Calculated properties

HSE predicts that orthorhombic CaNi2Si (Pmmn, no. 59) has a mean atomic volume of 16.8 Å^3/atom. Experimentally, CaNi2Si (P63/mmc) has a volume of 17.16 Å³/atom (diffraction).